Computed values

* LuPO4 (I41/a), (001) surface, 13.7 Å film: r2SCAN theoretical bandgap energy 5.8 eV [measured: bulk LuPO4 (I41/amd): optical gap 8.6 eV (host exciton creation energy)]
* GaSe (Fm-3m): optB88-vdW atomic volume 22 Å^3/atom [measured: GaSe (P63/mmc): volume 24.24 Å³/atom (diffraction)]